Computed values

| compound | space group | functional | volume [Å³/atom] | measured |
|---|---|---|---|---|
| wurtzite AlAs | P63mc | DFT (PBE) | 23.5 | AlAs (F-43m): volume 22.67 Å³/atom (diffraction) |
| Ti$_{5}$Ni$_{2}$PdSi$_{8}$ | No. 6 | DFT (PBE) | 14.3 | - |
| Al | No. 139 | PET-OMAD-S (machine-learned potential) | 16.2 | Al (Fm-3m): volume 16.60 Å³/atom (diffraction) |
| In$_{3}$Al$_{3}$P$_{3}$Sb$_{2}$As | No. 157 | MACE-MPA-0+D3(BJ) (machine-learned potential) | 25.7 | - |
| Hf2CN | P-3m1 | PET-OMAD-S (machine-learned potential) | 11.9 | - |
| rock-salt SrS | Fm-3m | r2SCAN meta-GGA | 27.6 | volume 27.26 Å³/atom (diffraction) |
| InTe | R3m | PBE+D3(BJ) | 35.2 | InTe (Fm-3m): volume 29.22 Å³/atom (diffraction) |
| In3GaP4 | P-43m | PBE+D3 | 24.9 | - |
| Ruddlesden-Popper Ba$_{2}$PbO$_{4}$ | - | PET-OMAD-S (machine-learned potential) | 17.6 | volume 17.53 Å³/atom (diffraction) |
| MgZnSSe | P3m1 | PET-OMAD-S (machine-learned potential) | 22.5 | - |
| KNaSbNbO$_{6}$ | No. 216 | RPBE | 13.2 | - |
| Cd$_{2}$InGa$_{3}$O$_{8}$ | No. 166 | MACE-MPA-0+D3(BJ) (machine-learned potential) | 12.2 | - |
| PdPtCd4MgZn | Fmm2 | DFT (PBE) | 18.3 | - |
| ScAlN$_{2}$ | No. 123 | PET-MAD-S 1.6 (machine-learned potential) | 10.0 | - |
| CsCl-type CoSi | Pm-3m | MACE-MPA-0 (machine-learned potential) | 10.4 | - |
| Cs$_{2}$FCl | No. 127 | DFT (PBEsol) | 30.7 | - |